Computed values

[r2SCAN] CaAgF3 in R3c: net magnetic moment = 0.00 μB/atom
[DFT (r2SCAN)] MgVO3 in Cmcm, start: r²SCAN: band gap of the r2SCAN run from which G0W0 starts = 1.94 eV
[r2SCAN] Rb2NaBiF6 in Fm-3m: volume = 18.1 Å³/atom; vs experiment: volume = 18.24 Å³/atom (diffraction)
[r2SCAN] tetragonal tungsten silicide(103) slab: surface energy = 2.57 J/m2
[r2SCAN] Ca2InSbN4 in Pmn2_1: density = 4.67 g/cm³, energy above competing phases = 105 meV/atom, cohesive energy = 4.03 eV/atom
[r2SCAN] SiTe in Cmc21, (010) surface: ionization energy = 4.68 eV
[r2SCAN with spin-orbit coupling in second variation] MnSn2 (manganese distannide) in I4/mcm: orbital moment of the most magnetic atom in r2SCAN = 0.018 μB
[DD-r2SCANH with spin-orbit coupling] RbNaPbO3 in Cmcm: excess of the least direct gap over the band gap by DD-r2SCANH = 0.00 eV
[r2SCAN+D4] P4Se5(100) slab in Pna2_1: surface energy = 0.10 J/m2
[r2SCAN] Cd2Sn2Sb3N(110) slab in C2: surface energy = 0.40 J/m2
[r2SCAN] t-sodium tetrathiophosphate(101) slab: surface energy = 0.29 J/m2
[r2SCAN] Ba2NbO4 in I4/mmm: net magnetic moment = 0.00 μB/atom
[r2SCAN] MnB4 (manganese tetraboride) in Im-3m: net magnetic moment = 0.00 μB/atom
[r2SCAN] FeCo(100) slab in Fd-3m: surface energy = 2.75 J/m2
[r2SCAN] Sr2Ga2O5 in Pbca: bulk modulus = 80 GPa
[diffusion Monte Carlo on cohesion (with LDA's fixed nodes)] alpha-quartz-type beryllium difluoride: cohesive energy by diffusion Monte Carlo = 5.28 eV per atom; vs experiment: BeF2 (phase not stated): cohesive energy = 5.187 eV per atom
[r2SCAN] Ba2ZnO3 in Pnma: net magnetic moment = 0.00 μB/atom
[r2SCAN] SrCaMnO4 in I4mm: largest atomic moment = 2.40 μB, magnetisation = 0.00 T, lead of parallel spins over the best other order = -75 meV per magnetic atom
[r2SCAN] Mg5ZnO6 in C2/m: net magnetic moment = 0.00 μB/atom
[r2SCAN] Pb3GeO5(101) slab in P2_1: surface energy = 0.31 J/m2
[r2SCAN+rVV10] Rb2LiNbS4 in P-1: volume = 27.8 Å³/atom; vs experiment: volume = 27.91 Å³/atom (diffraction)
[r2SCAN+U] Fe32O35 in P1: largest atomic moment = 3.90 μB, magnetisation = 0.00 T, lead of parallel spins over the best other order = -61 meV per magnetic atom
[G0W0@HSE06] PtVO4 in Cmmm, start: HSE06: band gap by G0W0 from HSE06 = 1.41 eV, least direct gap within one spin by G0W0 from HSE06 = 1.42 eV, splitting of the conduction edge between the spins by G0W0 from HSE06 = 0.00 eV, splitting of the valence edge between the spins by G0W0 from HSE06 = 0.00 eV
[r2SCAN] Ti3Mo3B4 in Amm2, (012) surface: surface energy = 3.42 J/m2
[r2SCAN] Ni2CoO4 spinel in Fd-3m: net magnetic moment = 0.14 μB/atom
[r2SCAN] BiBO3 (bismuth orthoborate) in P2_1/c: formation energy = -1.98 eV/atom
[r2SCAN] Ag2ZnSiTe4(101) slab in I-4: surface energy = 0.28 J/m2
[a photovoltaic cell's simulation (drift-diffusion, with HSE06's gap and AMSET on r2SCAN's bands)] Cs2In2As2O in C2/m: cell efficiency under the lamp = 25.07 %, fill factor under the lamp = 76 %, short-circuit current per watt under the lamp = 426 mA/W, open-circuit voltage under the lamp = 0.77 V
[r2SCAN+U] α-FeSO4 in Cmcm: largest atomic moment = 3.46 μB, magnetisation = 0.00 T, lead of parallel spins over the best other order = -6 meV per magnetic atom; vs experiment: ordered moment = 4.1 μB (orthorhombic, for Fe, 4.2 K)
[r2SCAN] Mn2FeAl in Imm2: net magnetic moment = 0.00 μB/atom
[HSE06] CaAgF5 in P-1, species: F2, floor: F2 1.2: mass that the first step gives off as F2 = 7.8 %
[r2SCAN+rVV10] Ba2CaB6O12 in R-3: calculated band gap = 5.75 eV; vs experiment: optical gap = 6.97 eV (single crystal, UV transmission cutoff)